First-principles data

Within rev-vdW-DF2, MgPbO₂ [P4mm, No. 99] is found to have a V/N of 18.0 Å3/atom.

InGa3Se4 [P3m1] (-1.5% biaxial strain in the (0001) plane, other dimensions held) was studied in HSE06@PBE, where its theoretical Eg (direct) equals 1.533 eV.

Within GGA-PBE, Zr₃Ti₄N₇ [Immm, No. 71] (ε_biax = -2% in the (100) plane) is found to have an a of 3.154 angstrom, a b lattice parameter of 4.341 angstrom, a length of lattice vector c of 21.41 angstrom, a ρ_calc of 6.380 g/cc, an average nearest-neighbor distance of 2.143 angstrom and a min. Ti–1NN distance of 2.118 angstrom.

Experimentally, unstrained As (Cmce) has a highest zone-centre phonon of 254.5 cm⁻¹ (295 K, Raman). As [Cmce] (-1.5% uniaxial strain along [001]) was studied in PBE+D3(BJ) (remark: without LO-TO splitting), where its highest optical phonon frequency at Γ equals 250 cm⁻¹.

Within GGA-PBE, MnFe2Co4Ni5 [Pmmm] (at 8 GPa) is found to have a net magnetization of 1.27 μB/atom.

Measurements on unstrained ZnSe (F-43m) find a volume of 22.55 Å³/atom (diffraction). Within rSCAN, ZnSe (ε_biax = -2.25% in the (110) plane) is found to have a V/N of 22.1 Å3/atom.

Within PW91, Pb2ZrNbO6 [P4/mmm] (+3% uniaxial strain along [001]) is found to have a theoretical band gap of 0.00 eV.

Within GGA-PBEsol, GeSi₂O₆ [C222, No. 21] (ε_biax = -1% in the (100) plane) is found to have a V/N of 14.7 Å3/atom.

In the lab, ZrO2 (P21/c) shows a band gap of 5.5 eV. m-ZrO₂ was studied in HSE06@PBE, where its theoretical band gap equals 5.58 eV.

LiTi2Ni6O13 [R-3] was studied in r²SCAN, where its net magnetization equals 0.32 μB/atom.

As measured, SnO (P4/nmm) has a band gap of 0.7 eV. romarchite (SnO) was studied in DFT-LDA, where its theoretical band gap equals 0.19 eV.

Within DFT-LDA, VSnS₄ [P-3m1, No. 164] (remark: doubtful) is found to have a density of states N(E) averaged over approximately EF ± 0.2 eV of 0.324 states/eV per atom and a spin polarization around the Fermi energy of 75.22 %.

ordered Sn₀.₅Si₀.₅O₂ [Fmmm, No. 69] was studied in MACE-MPA-0 (machine-learned potential), where its ΔHf equals -2.12 eV per atom.

Within HSE06@PBE, PbAs₂O₆ [P-31m, No. 162] (cell parameters taken from HgAs₂O₆) is found to have a theoretical band gap of 2.87 eV.

Experimentally, NiFe (P4/mmm) has a = 2.533, c = 3.582 Å (tetrataenite, X-ray diffraction). Experimentally, NiFe (tetrataenite, P4/mmm) has a density of 8.28 g/cm³. Within GGA-PBE, L10 NiFe is found to have a ρ_calc of 8.421 g/cc, an average nearest-neighbor distance of 2.512 angstrom, an a of 2.512 angstrom, a length of lattice vector c of 3.580 angstrom and a closest interatomic contact involving nickel of 2.512 angstrom.

Rb₂Pd₃Se₄ [Fddd, No. 70] (+1% [010] uniaxial strain, lateral dimensions fixed) was studied in vdW-DF-C09, where its theoretical Eg (direct) equals 1.030 eV.

Ru₃NiSi₄ [R3, No. 146] was studied in GGA-PBEsol, where its V/N equals 12.4 Å3/atom.

SrNi₂Bi₂O₈ [R-3, No. 148] was studied in PBE+U, where its maximum spin magnetic moment on a single atom equals 1.760 μB.

Within r2SCAN+rVV10, BaHgBi [P6₃/mmc, No. 194] (1 GPa) is found to have a density of states N(E) averaged over approximately EF ± 0.2 eV of 0.462 states/eV per atom.

ordered W₀.₅Mo₀.₅Te₂ [P-6m2, No. 187] was studied in HSE, where its theoretical band gap equals 1.16 eV.

Measurements on unstrained WO3 (P21/c) find a smallest direct gap of 3.5 eV (direct optical gap, photoelectrochemical). Within HSE06@PBE, WO3 [Pm-3m] (-1.6% biaxial strain in the (111) plane) is found to have a theoretical Eg (direct) of 3.150 eV.

Within GGA-PBE, Cd₂SeSO₈ [Pm, No. 6] (ε_biax = +2% in the (001) plane) is found to have an energy relative to the unstrained structure of 2.772 meV per atom and a mean in-plane stress (negative in compression) of 1.832 GPa.

Within GGA-PBEsol, a sheet of Mg3CuCl8 (+0.8% biaxial strain in its plane) is found to have a net magnetization of 0.08 μB/atom.

Within PET-OMat-S (machine-learned potential), MoMn₂Si [Fm-3m, No. 225] is found to have a min. optical phonon freq. at Γ (imag. as negative) of 168.6 cm⁻¹.